Ba2AuN (R3m) was studied in PET-OMAD-S (machine-learned potential), where its isotropic shear modulus μ (Hill approximation) equals 17.01 GPa, its Young's modulus (Voigt–Reuss–Hill average) equals 44.76 GPa, its C11 equals 55.07 GPa, its C12 equals 31.82 GPa, its C13 equals 28.51 GPa and its C33 equals 79.56 GPa.

AgRb5O2Te (P4/mmm) was studied in GAM, where its isotropic shear modulus μ (Hill approximation) equals 3.74 GPa, its Young's modulus (Voigt–Reuss–Hill average) equals 10.51 GPa, its C11 equals 32.71 GPa, its C12 equals 7.68 GPa, its C13 equals 12.21 GPa and its C33 equals 38.99 GPa.

GaBNAs (P-6m2) was studied in rev-vdW-DF2, where its isotropic shear modulus μ (Hill approximation) equals 41.05 GPa, its Young's modulus (Voigt–Reuss–Hill average) equals 102.8 GPa, its C11 equals 371.0 GPa, its C12 equals 128.1 GPa, its C13 equals 2.63 GPa and its C33 equals 24.88 GPa.

Within rVV10, Mo4S2Se5Te (P3m1) is found to have an isotropic shear modulus μ (Hill approximation) of 26.18 GPa, a Young's modulus (Voigt–Reuss–Hill average) of 66.26 GPa, a C11 of 142.5 GPa, a C12 of 9.97 GPa, a C13 of 29.24 GPa and a C33 of 46.86 GPa.

MgCN2 (C2/m) was studied in r2SCAN meta-GGA, where its isotropic shear modulus μ (Hill approximation) equals 30.39 GPa, its Young's modulus (Voigt–Reuss–Hill average) equals 83.39 GPa, its Poisson's ratio (Hill) equals 0.372, its polycrystalline longitudinal elastic wave velocity vl equals 7.764 km/s, its S-wave velocity of the polycrystalline material equals 3.506 km/s and its elastic-constant Debye temperature TD equals 532.5 K.

Sr (Fm-3m) was studied in DFT-LDA, where its isotropic shear modulus μ (Hill approximation) equals 6.53 GPa, its Young's modulus (Voigt–Reuss–Hill average) equals 16.95 GPa, its C11 equals 16.67 GPa, its C12 equals 12.65 GPa, its C44 equals 13.58 GPa and its Poisson's ratio (Hill) equals 0.298. Measurements on Sr (Fm-3m) find a shear modulus of 6.03 GPa (α (A1), 298 K), a Young's modulus of 15.7 GPa, a C11 of 17 GPa (from measured phonon spectra), a C12 of 9.9 GPa (single crystal, 298 K), a C44 of 9.9 GPa (from measured phonon spectra) and a Poisson's ratio of 0.28 (α (A1), 298 K).

Sn2TiSr3O9 (P-3m1) was studied in rigid-ion Morse (force field), where its isotropic shear modulus μ (Hill approximation) equals 92.36 GPa, its Young's modulus (Voigt–Reuss–Hill average) equals 232.2 GPa, its C11 equals 285.9 GPa, its C12 equals 98.86 GPa, its C13 equals 93.24 GPa and its C33 equals 291.6 GPa.

HgCd2S2Te (Imm2) was studied in Stillinger-Weber (force field), where its isotropic shear modulus μ (Hill approximation) equals 25.96 GPa, its Young's modulus (Voigt–Reuss–Hill average) equals 67.10 GPa, its Poisson's ratio (Hill) equals 0.292, its polycrystalline longitudinal elastic wave velocity vl equals 3.780 km/s, its S-wave velocity of the polycrystalline material equals 2.047 km/s and its elastic-constant Debye temperature TD equals 225.1 K.

Within PET-MAD-S 1.6 (machine-learned potential), InLiPdBa (R3m) is found to have an isotropic shear modulus μ (Hill approximation) of 12.34 GPa, a Young's modulus (Voigt–Reuss–Hill average) of 33.23 GPa, a C11 of 57.55 GPa, a C12 of 27.44 GPa, a C13 of 24.00 GPa and a C33 of 59.90 GPa.

Within SevenNet-0 (machine-learned potential), Zn2Co2Ge (P-3m1) is found to have an isotropic shear modulus μ (Hill approximation) of 38.32 GPa, a Young's modulus (Voigt–Reuss–Hill average) of 103.0 GPa, a C11 of 171.9 GPa, a C12 of 101.1 GPa, a C13 of 66.89 GPa and a C33 of 176.2 GPa.

Within PET-OMat-S (machine-learned potential), Ir2FeCr5N2 (I4/mmm) is found to have an isotropic shear modulus μ (Hill approximation) of 128.0 GPa, a Young's modulus (Voigt–Reuss–Hill average) of 315.6 GPa, a highest zone-center phonon frequency of the computed cell of 682.6 cm-1, a Poisson's ratio (Hill) of 0.233, a polycrystalline longitudinal elastic wave velocity vl of 5.794 km/s and a S-wave velocity of the polycrystalline material of 3.419 km/s.

CsLiMgTe2 (I-4m2) was studied in PET-MAD-S 1.6+D3(BJ) (machine-learned potential), where its isotropic shear modulus μ (Hill approximation) equals 14.05 GPa, its Young's modulus (Voigt–Reuss–Hill average) equals 34.44 GPa, its C11 equals 46.45 GPa, its C12 equals 7.50 GPa, its C13 equals 11.65 GPa and its C33 equals 34.41 GPa.